First-principles data

* monoclinic Ag2NiSn (Pm, no. 6): SevenNet-0 (machine-learned potential) (remark: without LO-TO splitting) highest-frequency Γ mode without LO–TO splitting 200 cm-1
* monoclinic YBiH2O4 (Pm, no. 6): MACE-MPA-0 (machine-learned potential) (remark: without LO-TO splitting) highest-frequency Γ mode without LO–TO splitting 3674 cm-1
* rhombohedral ordered GaTe0.5Se0.5 (R3m, no. 160): DFT-LDA (remark: without LO-TO splitting) highest-frequency Γ mode without LO–TO splitting 299 cm-1
* trigonal CSi5 (P-3m1, no. 164): GFN1-xTB (tight binding) (remark: without LO-TO splitting) highest-frequency Γ mode without LO–TO splitting 639 cm-1
* orthorhombic P (Cmce, no. 64), +1% biaxial strain parallel to (010), zero out-of-plane strain: DFT-LDA (remark: without LO-TO splitting) highest-frequency Γ mode without LO–TO splitting 440 cm-1 [measured: unstrained P (orthorhombic A17 black phosphorus, Cmce): highest zone-centre phonon = 467 cm⁻¹ (Raman)]
* CoMn3Te4 (P-3m1): PET-OMat-S (machine-learned potential) (remark: not the ground state; without LO-TO splitting) highest-frequency Γ mode without LO–TO splitting 164 cm-1
* orthorhombic NiCuZn2 (Pmmm, no. 47), +2.4% biaxial strain parallel to (010), zero out-of-plane strain: DFT (PBE) (remark: without LO-TO splitting) highest-frequency Γ mode without LO–TO splitting 206 cm-1
* ordered In0.5Ga0.5Se, two-dimensional crystal, +2% uniaxial strain along the shortest lattice vector: PET-OMat-S+D3(BJ) (machine-learned potential) (remark: without LO-TO splitting) highest-frequency Γ mode without LO–TO splitting 260 cm-1
* tetragonal Sn2HfRuO6 (I4/m, no. 87): MACE-MPA-0 (machine-learned potential) (remark: without LO-TO splitting) highest-frequency Γ mode without LO–TO splitting 736 cm-1
* Cu2PtWO6 (R-3): PET-OMat-S (machine-learned potential) (remark: without LO-TO splitting) highest-frequency Γ mode without LO–TO splitting 705 cm-1
* zinc-blende GaP (F-43m): DFT (PBE) (remark: without LO-TO splitting) highest-frequency Γ mode without LO–TO splitting 351 cm-1 [measured: highest zone-centre phonon = 367 cm⁻¹ (zinc blende, Raman spectroscopy)]
* Li3N (P6/mmm): DFT (PBEsol) (remark: without LO-TO splitting) highest-frequency Γ mode without LO–TO splitting 687 cm-1
* trigonal InScNP (P3m1, no. 156), +2.25% biaxial strain parallel to (0001), zero out-of-plane strain: PET-OMAD-S (machine-learned potential) (remark: without LO-TO splitting) highest-frequency Γ mode without LO–TO splitting 458 cm-1
* orthorhombic Mn3AgZn2 (Cmmm, no. 65): MACE-MPA-0 (machine-learned potential) (remark: without LO-TO splitting) highest-frequency Γ mode without LO–TO splitting 225 cm-1
* tetragonal CdPbS2 (P4/mmm, no. 123), at a pressure of 6 GPa: PET-MAD-S 1.6 (machine-learned potential) (remark: without LO-TO splitting) highest-frequency Γ mode without LO–TO splitting 196 cm-1
* rutile TiO2 (P42/mnm), +2% uniaxial strain along [001]: Buckingham (force field) (remark: without LO-TO splitting) highest-frequency Γ mode without LO–TO splitting 868 cm-1 [measured: unstrained TiO2 (rutile, P42/mnm): highest zone-centre phonon = 826 cm⁻¹ (Raman)]
* In3B2PSb4 (R3m): MACE-MPA-0 (machine-learned potential) (remark: without LO-TO splitting) highest-frequency Γ mode without LO–TO splitting 523 cm-1
* α-LiAlO2, -1% isotropic strain within the (0001) plane: rigid-ion Morse (force field) (remark: without LO-TO splitting) highest-frequency Γ mode without LO–TO splitting 860 cm-1
* tetragonal Pb3ZrNb2O9 (P4/mmm, no. 123): SevenNet-l3i5 (machine-learned potential) (remark: without LO-TO splitting) highest-frequency Γ mode without LO–TO splitting 567 cm-1
* orthorhombic ordered W0.5Mo0.5 (Cmmm, no. 65), +1% [001] uniaxial strain: MACE-MPA-0 (machine-learned potential) (remark: without LO-TO splitting) highest-frequency Γ mode without LO–TO splitting 224 cm-1
* AuCu3-type ScGa3: DFT (PBE) (remark: without LO-TO splitting) highest-frequency Γ mode without LO–TO splitting 239 cm-1
* orthorhombic YGaS2H2 (Pmm2, no. 25): PET-MAD-S 1.6 (machine-learned potential) (remark: without LO-TO splitting) highest-frequency Γ mode without LO–TO splitting 1279 cm-1
* monoclinic InSc3O6 (Cm, no. 8): SevenNet-0 (machine-learned potential) (remark: without LO-TO splitting) highest-frequency Γ mode without LO–TO splitting 635 cm-1
* monoclinic ThTi2O6 (C2/c, no. 15), -0.5% [010] uniaxial strain: DFT (r2SCAN) (remark: without LO-TO splitting) highest-frequency Γ mode without LO–TO splitting 734 cm-1 [measured: unstrained ThTi2O6 (brannerite (monoclinic), C2/m): highest zone-centre phonon = 765 cm⁻¹ (ceramic, Raman spectroscopy)]